Compound; Symmetry; Case; experiment; Method; Remark; Result
Cd2Zn2TeSe3; Fmm2; -; -; MACE-MPA-0+D3(BJ) (machine-learned potential); -; ΔE_f -0.55 eV/atom
Ni3In2S2; R-3m; neutral In vacancy (8-fold site), 28-atom cell; -; DFT (PBEsol); -; density of electronic states g(E) within roughly 0.4 eV on either side of the Fermi level 0.484 states/eV per atom
Cd2SSe; P-4m2; P substituting for Se, 1 in 8; -; PET-OMat-S (machine-learned potential); -; substitution energy E_sub 1.75 eV
monoclinic ordered MoS1.5Se0.5; No. 12; 2D form, 1 layer; -; PBE+D3(BJ); -; cleavage energy E_cl 0.53 J m-2
SnPt2S2TeSe3; -; sheet; -; DFT-LDA; doubtful; E_vac − E_CBM 4.34 eV
CsSrBr3; Pnma; (001) surface, 8.1 Å film; -; DFT (PBEsol); -; E_vac − E_CBM 2.21 eV
orthorhombic ordered PbS0.2Se0.8; No. 71; -; -; DFT (PBE); -; "lattice parameter along the a axis 4.365 Å; cell length b 6.182 Å; lattice constant c 21.84 Å; theoretical density 7.800 g/cm3; nearest-neighbor distance averaged over all atoms 3.069 Å; minimum interatomic distance 3.022 Å"
CuAl2-type CrSb2; I4/mcm; -; CrSb2 (phase not stated): ordered moment = 1.94 μB (for Cr, 4 K, neutron diffraction); r2SCAN meta-GGA; -; "density of electronic states g(E) within roughly 0.2 eV on either side of the Fermi level 0.620 states/eV per atom; spin polarisation of the electronic states near the Fermi level 19.28 %; highest spin magnetic moment among all atomic sites 3.252 Bohr magnetons"
(11-20)-oriented hexagonal TiCu surface; No. 187; 5.3 Å film; -; DFT-LDA; -; WF 3.15 eV
PtS2; -; sheet; -; PET-OMAD-S (machine-learned potential); -; maximum phonon frequency at Γ (simulation cell) 341.6 cm^-1
(11-20)-oriented rhombohedral ScGaZnO4 surface; No. 160; 4.9 Å film; -; DFT (PBEsol); -; surface energy 1.29 J m-2
3R-molybdenum diselenide; -; -; -; SevenNet-l3i5+D3(BJ) (machine-learned potential); -; volume per atom 19.9 Å³/atom
HfMoSe2Te2; -; 2D form; -; DFT (PBEsol); -; "lattice parameter along the a axis 3.555 Å; cell length b 6.111 Å; nearest-neighbor distance averaged over all atoms 2.629 Å; separation of the outermost nuclei along the surface normal 3.557 Å; Mo–neighbour distance averaged over the 6 closest atoms 2.658 Å"
(11-20)-oriented rhombohedral ordered TlCl0.5Br0.5 surface; No. 166; 9.1 Å film; -; HSE06 hybrid DFT; -; calculated band gap 3.73 eV
tetragonal LuB2C2; No. 127; -; volume = 9.76 Å³/atom (diffraction); r2SCAN meta-GGA; -; volume per atom 9.7 Å³/atom
(11-20)-oriented rhombohedral PbMgSSe surface; No. 160; 8.0 Å film; -; DFT (PBEsol); -; IP 5.08 eV
In8Se5S3; Cm; -; -; PBE+D3(BJ); -; directionally averaged hole effective mass (harmonic mean) 0.157 mₑ
monoclinic ordered TaWS0.5Se3.5; No. 6; -; -; r2SCAN+D3(BJ); -; "theoretical density 8.644 g/cm3; nearest-neighbor distance averaged over all atoms 2.527 Å; lattice parameter along the a axis 5.822 Å; cell length b 3.358 Å; lattice constant c 12.91 Å; angle between the a and c axes of the conventional cell 90.12 degrees"
trigonal Ta2NbC3; No. 164; neutral vacancy on the C sublattice (next to 3 Nb and 3 Ta), 24-atom cell, from the pure elements; -; DFT (PBEsol); -; E_f 0.58 eV
(010)-oriented orthorhombic ordered Ta0.25Nb0.75Ru surface; No. 65; 17.8 Å film; -; DFT (PBEsol); -; surface energy 3.16 J m-2
monoclinic Ge2Sb2Se2Te3; No. 8; -; -; DFT-LDA; -; volume per atom 28.0 Å³/atom
NiTi; P21/m; Ag substituting for Ni, under -1.5% of biaxial strain in the (010) plane, 25% Ag; -; DFT (PBE); -; density of electronic states g(E) within roughly 0.4 eV on either side of the Fermi level 1.118 states/eV per atom
(11-20)-oriented rhombohedral Al2NP surface; No. 160; 3.4 Å film; -; RPBE; -; IP 5.68 eV
hexagonal Ta4MnS8; No. 194; -; -; WC; doubtful; "density of electronic states g(E) within roughly 0.4 eV on either side of the Fermi level 0.359 states/eV per atom; spin polarisation of the electronic states near the Fermi level 25.30 %"